First-principles data

WC run on BaMnGa2Ge (#123), -1.2% biaxial strain in the (100) plane finished: volume = 20.2 Å³ per atom
GGA-PBEsol run on AuAg (#166) finished: volume = 16.8 Å³ per atom
PBEsol+D3(BJ) run on BaZnO2 (Cmcm), +2% biaxial strain in the (010) plane finished: volume = 15.3 Å³ per atom [observed: unstrained BaZnO2 (P3121): volume = 17.00 Å³/atom (diffraction)]
MACE-MPA-0+D3(BJ) (machine-learned potential) run on ordered Sn0.5Ge0.5O2 (#119), -2.4% biaxial strain in the (001) plane finished: volume = 12.2 Å³ per atom